Simulation summary

Calculations on Zr₄Al₂CN [No. 164] with DFT (r2SCAN) (remark: doubtful: it includes the strain energy of another functional's geometry) yield an energy of formation of -1.00 eV/atom.

With PBE+D4, we obtain for ordered GaTe₀.₇₅Se₀.₂₅ [No. 164] (P3̄m1 configuration, 17% heteroatomic pairs) (remark: doubtful: it includes the strain energy of another functional's geometry) an energy of formation of -0.33 eV/atom.

With r²SCAN+D3(BJ), we obtain for ordered SnS₁.₄Se₀.₆ [No. 156] (P3m1 configuration, 30% heteroatomic pairs) an energy of formation of -0.54 eV/atom.

With rSCAN, we obtain for TiSiCSn [No. 25] (remark: doubtful: it includes the strain energy of another functional's geometry) an energy of formation of 0.39 eV/atom.

Calculations on AlInO3 [R3c] with DFT (LDA) yield an energy of formation of -2.60 eV/atom.

With PET-OMat-S (machine-learned potential), we obtain for Ga5PAsSb3 [R3m] an energy of formation of -0.18 eV/atom.

Calculations on Ba₂RuNbO₆ [No. 225] with SevenNet-l3i5 (machine-learned potential) yield an energy of formation of -2.34 eV/atom.

With DFT-PBEsol, we obtain for ordered PbS₀.₂₅Se₀.₅Te₀.₂₅ [No. 47] an energy of formation of -0.48 eV/atom.

Experiment gives Bi2Te3 (R-3m) a formation enthalpy of -79.21 kJ/mol, or -0.1642 eV/atom (powder, 298 K, EMF of concentration cells). Calculations on bismuth telluride [No. 166] with DFT (LDA) yield an energy of formation of -0.22 eV/atom.

With DFT (r2SCAN), we obtain for Ca₂SnPI₃ [No. 123] an energy of formation of -1.22 eV/atom.

With SCAN, we obtain for Nb₄SiCN₂ [No. 12] (remark: doubtful: it includes the strain energy of another functional's geometry) an energy of formation of -0.73 eV/atom.

With MACE-MPA-0 (machine-learned potential), we obtain for InTiO₃ [No. 221] an energy of formation of -2.20 eV/atom.

With DFT-PBE, we obtain for Zn2CdHgSe4 [P-42m] an energy of formation of -0.54 eV/atom.

Calculations on molybdenum phosphide [No. 194] (initial structure: P63mc) with PET-OMAD-S (machine-learned potential) yield an energy of formation of -0.67 eV/atom.

With AM05, we obtain for In₄Ga₂P₃As₃ [No. 8] (remark: doubtful: it includes the strain energy of another functional's geometry) an energy of formation of -0.25 eV/atom.

Calculations on NbZrC [No. 156] with SevenNet-l3i5 (machine-learned potential) yield an energy of formation of -0.58 eV/atom.

Calculations on CdI2-type hafnium disulfide with PET-MAD-S 1.6 (machine-learned potential) (remark: doubtful: it includes the strain energy of another functional's geometry) yield an energy of formation of -1.83 eV/atom.

With DFT (r2SCAN), we obtain for anti-bixbyite beryllium phosphide an energy of formation of -0.31 eV/atom.

Calculations on GeTa₃C₃Sn [No. 160] with TPSS (remark: doubtful: it includes the strain energy of another functional's geometry) yield an energy of formation of 0.37 eV/atom.

Calculations on pyrochlore Cd₂Re₂O₇ with DFT-PBEsol yield an energy of formation of -1.37 eV/atom.

Calculations on CuCoS₂ [No. 166] with DFT-PBEsol yield an energy of formation of -0.36 eV/atom.

With PET-OMat-S (machine-learned potential), we obtain for RhCo₄ [No. 166] an energy of formation of 0.06 eV/atom.

Calculations on BaZrS3 [P63/mmc] with DFT-PBEsol (remark: doubtful: it includes the strain energy of another functional's geometry) yield an energy of formation of -1.83 eV/atom.

Calculations on GeGa2S4 [I-4m2] with DFT-PBE yield an energy of formation of -0.30 eV/atom.

With MACE-MPA-0 (machine-learned potential), we obtain for RuAl₅ [No. 38] an energy of formation of -0.23 eV/atom.

Calculations on InAlSb2 [P3m1] with DFT-PBE yield an energy of formation of -0.12 eV/atom.

Calculations on Zr2CN [P-3m1] with DFT-PBEsol yield an energy of formation of -1.47 eV/atom.

With DFT-PBE, we obtain for ordered CdS₀.₈Te₀.₂ [No. 119] an energy of formation of -0.58 eV/atom.

With PET-OMat-S (machine-learned potential), we obtain for wurtzite-stannite MgCu₂SiS₄ an energy of formation of -0.71 eV/atom.

Calculations on Fe₈CN [No. 225] with DFT-PBE yield an energy of formation of 0.04 eV/atom.

Calculations on ordered Sn₁.₅Ge₁.₅N₄ [No. 6] with DFT (LDA) (remark: doubtful: it includes the strain energy of another functional's geometry) yield an energy of formation of -0.10 eV/atom.

Calculations on a 2D slab of ZrSnSe₄ with WC yield an energy of formation of -0.82 eV/atom.